DFT results

crystal  space group  method  result  measured
Li2TlIn  #225  r²SCAN with the coupling to phonons  Sommerfeld coefficient γ in r2SCAN 5.20 mJ/(mol K²)  -
Na3PO4  Pnma  r²SCAN+rVV10  lowest optical vibration at Γ 23 cm⁻¹; highest vibration at Γ, with the longitudinal shift 1110 cm⁻¹  -
LiF (lithium fluoride)  -  r2SCAN  electronic permittivity 1.99; lowest optical vibration 319 cm⁻¹; highest vibration at Γ, with the longitudinal shift 659 cm⁻¹; polar coupling factor 1/ε∞ − 1/ε0 0.384  electronic permittivity 1.96
YIr3C  #221  r2SCAN  density 15.32 g/cm³; states at Fermi level 0.357 per eV per atom  -